DFT results

Q: What does HSE06 give for Sr₂ZnIrO₆ [I4/m]?
A: The computed E_gap is 1.74 eV.

Task: estimate the HSE06 result for xenotime-type lutetium orthophosphate.
Answer: computed E_gap 8.00 eV
In experiments on LuPO4 (I41/amd), the optical gap is 8.6 eV (host exciton creation energy).

Q: What does HSE06 give for LaMoO₄ [P2₁/c]?
A: The computed E_gap is 1.58 eV.

Q: What does r2SCAN give for AgZn₂BO₄ [Pmn2₁]?
A: The computed E_gap is 1.26 eV.

Q: What does DD-RSH-CAM with spin-orbit coupling give for BaSiTeO6 [P312]?
A: The computed E_gap is 7.34 eV.

Task: estimate the HSE06+D3 result for germanium tetrahydride [P2₁2₁2₁].
Answer: computed E_gap 7.14 eV

Task: estimate the DD-RSH-CAM with spin-orbit coupling result for Ag₂GeS₃ [Cmc2₁].
Answer: computed E_gap 2.04 eV
Experimentally, it has an optical gap of 2.04 eV (extrapolated as for an indirect gap, at an unstated temperature, by diffuse reflectance, on a polycrystalline sample).

Q: What does HSE06 give for Y2S3 [C2/m]?
A: The computed E_gap is 1.43 eV.
When Y2S3 (monoclinic, P21/m) is measured, the band gap is 2.58 eV.

Q: What does DD-RSH-CAM with spin-orbit coupling give for MgCd2Se3 [Imm2]?
A: The computed E_gap is 2.64 eV.

Task: estimate the r2SCAN result for Mg2Pt2Ga [Immm].
Answer: computed E_gap 0.00 eV

Task: estimate the HSE06 result for K₃SnTe₃ [P2₁/c].
Answer: computed E_gap 2.02 eV

Q: What does r2SCAN give for Zr₁₀C₉ [C2/c]?
A: The computed E_gap is 0.00 eV.

Task: estimate the HSE06 result for La₃Cu₃Bi₄ [I4̄3d].
Answer: computed E_gap 0.53 eV

Q: What does DD-r²SCANH with spin-orbit coupling give for LaVN₃ [C2/m]?
A: The computed E_gap is 0.53 eV.

Q: What does r2SCAN give for Tb₅Zn₂Sb [I4/mcm] (remark: 4f levels left out)?
A: The computed E_gap is 0.00 eV.

Q: What does evGW0 give for Si3As4 [P-43m]?
A: The computed E_gap is 1.13 eV.

Q: What does HSE06 give for La₃YSc₄O₁₂ [Pm]?
A: The computed E_gap is 5.96 eV.

Q: What does r²SCAN+rVV10 give for CuMgGaTe₃ [C222₁]?
A: The computed E_gap is 1.11 eV.

Task: estimate the r2SCAN result for erbium hafnate pyrochlore (remark: 4f levels left out).
Answer: computed E_gap 3.40 eV

Task: estimate the DD-RSH-CAM with spin-orbit coupling result for Zn8Te7S [F-43m].
Answer: computed E_gap 1.71 eV

Q: What does HSE06 give for CaGa2P2 [P63/mmc]?
A: The computed E_gap is 0.73 eV.

Q: What does HSE06 give for Zn5Te4Se [Imm2]?
A: The computed E_gap is 2.10 eV.

Q: What does HSE06 give for barium triselenide [P4̄2₁m]?
A: The computed E_gap is 1.90 eV.
As measured, BaSe3 (P-421m) has a band gap of 1.6 eV (powder, optical absorption edge).

Task: estimate the DD-RSH-CAM with spin-orbit coupling result for Hf₃Ni₃Sb₄ [I4̄3d].
Answer: computed E_gap 0.43 eV